Compound & Space group & Case & Method & Remark & Result & observed \\
\hline
LiSbSe2 & R-3m & - & r2SCAN meta-GGA & - & theoretical smallest direct gap 0.908 eV & - \\
Cu2ZnSnSe4 & Pmn21 & - & r2SCAN meta-GGA & - & energy of formation -0.47 eV/atom & Cu2ZnSnSe4 (I-4): formation enthalpy = -392 kJ/mol (calorimetry of direct synthesis from the elements) \\
Sc$_2$SbSe & #166 & (11-20) biaxial strain, ε = -1.2% & HSE06 hybrid DFT & - & theoretical band gap 0.00 eV & - \\
SrMg5Se6 & C2/m & - & PET-OMat-S (machine-learned potential) & without LO-TO splitting & top optical phonon 300 cm-1 & - \\
Cs$_3$SbF$_6$ & #146 & - & SevenNet-l3i5 (machine-learned potential) & - & energy of formation -2.68 eV/atom & - \\
Mg2HgCdSe4 & P3m1 & - & r2SCAN meta-GGA & - & energy of formation -0.97 eV/atom & - \\
Hf2VSe4Te2 & C2/m & at 1.5 GPa & r2SCAN+D3(BJ) & - & net moment 0.17 μB/atom & - \\
HfNb2WO10 & P4 & at 10 GPa & HSE06+BSE & - & reflectance at 589 nm 15.32 %; refractive index at 589 nm 2.286 & - \\